Computed values

Calculations on HfNi5 [#65] with HSE06 yield a N(E) within ~0.2 eV of E_F of 0.385 states/eV per atom.
With HSE06, we obtain for TaRu2 [#187] an enthalpy of formation of 0.0 eV per atom.
With r²SCAN+rVV10, we obtain for FeCo3Ni2Zn2N2 [Fmmm] an enthalpy of formation of -0.1 eV per atom.
Calculations on InGa3PSb3 [P3m1] with PET-MAD-S 1.6 (machine-learned potential) yield an enthalpy of formation of -0.2 eV per atom.
With mBEEF, we obtain for ScGaAl2N4 [#156] a mean atomic volume of 12 Å³ per atom.
Calculations on GaAl3As3Sb [#25] with LDA yield a computed minimum direct band gap of 0.756 eV.
Calculations on silica [#122] with r²SCAN+D3(BJ) yield a mean atomic volume of 14 Å³ per atom. Measurements on SiO2 (P3221) find a volume of 12.56 Å³/atom (diffraction).
Calculations on Co5In3 [#229] with PBEsol yield a net magnetization of 0.6 μB per atom.
Calculations on SrMgAg2 [#166] with r²SCAN+SOC yield an enthalpy of formation of -0.2 eV per atom.
With r2SCAN, we obtain for Nb4Ta3Mo2 [#164] a basal-plane ρ_e-ph at 300 K of 19.09 uOhm cm, a phonon-limited electrical resistivity ρ_c at 300 K of 21.57 uOhm cm, an electron-phonon interaction constant lambda of 0.791 and a conduction-electron mean free path at 300 K of 3.813 nm.
With r2SCAN, we obtain for Mg2OS [#59] (pressure: 2 GPa) (remark: without LO-TO splitting) a maximum zone-center phonon frequency (no LO-TO splitting) of 636 cm⁻¹.
Calculations on Ca2Pt5AuAl4 [Cmmm] with r2SCAN yield an Au–neighbour distance averaged over the 8 closest atoms of 2.707 Å.